DFT results

According to DFT-r2SCAN, Co7IrPd24 in Pm-3m has a bulk modulus B of 184 GPa.
At the DFT-r2SCAN level, RhFe2(131) in Cmcm, No. 63 shows an electron work function of 4.7 eV.
At the DFT-HSE06 level, Cs2Ag2ZrTe4 in C222 shows a calculated VBM–CBM gap of 2.1 eV.
At the DFT-r2SCAN level, CsCl-type USb shows a cell volume per atom of 27 Å³ per atom. As measured, USb (Fm-3m) has a volume of 29.85 Å³/atom (diffraction).
According to DFT-r2SCAN, Ir3Si2 in Pnma has a cell volume per atom of 15 Å³ per atom.
According to r2SCAN+rVV10, pyroxene-type GaBiO3(010) (remark: about 1.9 eV more on a face of like energy) has a semilocal EA of 2.49 eV and a VBM depth below vacuum (semi-local functional) of 4.87 eV.
At the DFT-HSE06 level, SmNdS3 in Pnma, No. 62 (remark: 4f levels left out) shows a calculated VBM–CBM gap of 1.5 eV.
According to r2SCAN+rVV10, La3BaTe4 in Cmmm, No. 65 has a cell volume per atom of 36 Å³ per atom.
According to r2SCAN with the RPA's correction, a neutral Si monovacancy in Nb2SiC in P6_3/mmc, No. 194 has a formation energy of a neutral Si vacancy including the random phase approximation correction of 1.85 eV.
At the r2SCAN+rVV10 level, NbSe5 in P-1, No. 2 shows a cell volume per atom of 25 Å³ per atom.
At the DFT-r2SCAN level, GdSO4F in P2_1/c, No. 14 (remark: the magnetic order is undecided) shows a total magnetic moment per atom of 0.0 μB/atom.
According to DFT-HSE06, Sr2SnO4 in P42/ncm has a calculated VBM–CBM gap of 4.6 eV. When Sr2SnO4 (Cmce) is measured, the optical gap is 4.6 eV (roughly, at an unstated temperature, by optical absorption).
At the DFT-r2SCAN level, Ir3ReLu2 in P6_3/mmc, No. 194 shows an rms group velocity of electrons at the Fermi energy of 3.47 10⁵ m/s, a plasma frequency along the a axis of 2.69 eV, a Drude plasma frequency for E ∥ b of 2.69 eV and a plasma frequency for light polarized along c of 6.16 eV.
According to DFT-PBEsol, Mo3Co3N in Fd-3m (remark: the magnetic order is undecided) has a total magnetic moment per atom of 0.3 μB/atom.
According to r2SCAN+rVV10, CdSbO2F in P21/c has a cell volume per atom of 18 Å³ per atom.
According to DFT-PBEsol, Hf3Ge2(310) in P4/mbm, No. 127 has a surface energy γ of 2.1 J m-2.
At the the study of doping limits (r2SCAN, against HSE06's band edges) level, GaInCu2Te4 in I-4, No. 82 shows a CBM energy minus n-type Fermi-level pinning energy of 0.432 eV and a p-type doping limit relative to the valence band maximum of -0.30 eV.
According to DFT-r2SCAN, Pd6PtCu in Fm-3m (remark: the magnetic order is undecided) has a total magnetic moment per atom of 0.1 μB/atom.
At the DFT-r2SCAN level, a neutral N monovacancy in InHf2N in P6_3/mmc, No. 194 shows a M_tot(with vacancy) − M_tot(pristine) of 0.00 Bohr magnetons.
At the HSE06+D3 level, chalcopyrite ZnSiP2 in I-42d shows a cell volume per atom of 18 Å³ per atom.
At the the study of a defect (r2SCAN, against HSE06's band edges) level, interstitial H in Pt4SrAs6 in C2/c, No. 15 shows a defect formation energy E_f (EF at midgap, most favorable chemical potentials) of 1.34 eV.
At the HSE06+D3 level, ThTe2Br2 in C2/m, No. 12 shows a total magnetic moment per atom of 0.0 μB/atom.
According to DFT-HSE06, Ba2MgN2 in I4/mmm has a calculated VBM–CBM gap of 0.5 eV.
At the DFT-r2SCAN level, La3B2N3 in P2/m, No. 10 (remark: another defect is cheaper) shows a lowest energy change on exchanging the positions of two dissimilar atoms of 6.56 eV.